Simulation summary

Experimentally, Ge2SSe (alloy, Pnma) has an ionisation energy of 5.6 eV (XPS). Calculations on a sheet of Ge2SSe (space group Pmc21) (4 layers) with PBE0@PBE (remark: doubtful) yield a valence band maximum below the vacuum level of 4.82 eV.

With r²SCAN, we obtain for Mg substituting for Ge in ZnGeO3 (space group Pnma) (1 in 8) a length of lattice vector a of 5.112 Å, a b lattice parameter of 7.395 Å, a lattice parameter c of 4.963 Å, a mean dopant–neighbour distance over the 6 closest atoms of 2.030 Å and a change in cell volume per atom of 1.292 %.

With r2SCAN+rVV10, we obtain for the (100) surface of Rb2NiCl5 (space group I4mm) (17.6 Å film) a surface energy σ of 0.23 J/m^2.

With PBEsol, we obtain for Br1 C2 Cs1 N2 Pd1 (space group I4/mmm) a directionally averaged hole effective mass (harmonic mean) of 1.001 m_0 and a highest Γ-point phonon frequency of the simulation cell of 2257 cm-1.

Calculations on a (110)-oriented La1 Mg5 Sr4 surface (space group P4/mmm) (film thickness 11.5 Å) with r²SCAN yield a surface energy σ of 0.56 J/m^2.

With PBEsol+DMFT, we obtain for Ba1 Nb3 O6 Ta1 (space group I4/mmm) a largest long-lived d-shell local moment in the paramagnetic state of 0.162 μ_B, a maximum short-time (τ = 0) d-shell moment of 1.542 μ_B and a mass enhancement m*/m of 1.099.

Calculations on NiZnGeO4 (space group Cmcm) with r2SCAN+SOC (remark: not the ground state) yield a maximum local spin moment of 1.699 μ_B and a maximum absolute site-resolved orbital moment m_orb of 0.083 μ_B.

Calculations on AgAuSn2Sb2 (space group P-4m2) with PBEsol yield a volumetric mass density of 8.538 g/cm^3, an average nearest-neighbor distance of 2.908 Å, an average distance from Ag to its 8 nearest neighbors of 2.929 Å and an average distance from Au to its 8 nearest neighbors of 2.905 Å.

With PBEsol+SOC, we obtain for the (0001) surface of Ru2Co (space group P-3m1) (18.9 Å film) an electronic density of states near the Fermi level (within about 0.2 eV) of 1.506 states/eV per atom, a maximum local spin moment of 1.009 μ_B and a maximum absolute site-resolved orbital moment m_orb of 0.060 μ_B.

With AM05, we obtain for Cd substituting for In in YSc2InN4 (space group Cmmm) (1 in 6) (remark: doubtful: it includes the strain energy of another functional's geometry) a substitutional energy of 1.78 eV.

Calculations on Re_Zn in Te1 Zn1 (space group F-43m) (on 1 of 16 sublattice sites) with r²SCAN yield a total spin magnetic moment of the cell of 1 μ_B and a maximum local spin moment of 0.604 μ_B.

With r2SCAN+rVV10, we obtain for In3Al2N3P2 (space group Cm) a formation energy from the elements of -0.48 eV per atom.